Simulation summary

thortveitite (scandium disilicate) (space group C2/m, monoclinic), (001) plane strained biaxially by -2.4%; r2SCAN; volume per atom: 11.2 Å³/atom [expt.: unstrained Sc2Si2O7 (C2/m): volume 11.47 Å³/atom (diffraction)]
orthorhombic B₄P₂AsSb (space group Pmm2, orthorhombic), under an applied pressure of 10 GPa; PBEsol; frequency of the lowest Γ-point optical mode (negative values denote imaginary frequencies): 133.2 1/cm; κl,avg (300 K): 229.8 W/(m K); average κL at 300 K (isotopically pure): 278.3 W/(m K)
hexagonal Zr₃Ti₃CoSe₂ (space group P-62m, hexagonal); r2SCAN; phonon-limited basal-plane resistivity at 300 K: 219.5 micro-ohm cm; c-axis resistivity due to electron-phonon scattering at 300 K: 27.59 micro-ohm cm; λ: 0.429; electron mean free path λ (300 K): 3.419 nm
orthorhombic Ca₄SeTe₃ (space group Cmmm, orthorhombic); mBEEF; calculated Eg (direct): 2.356 eV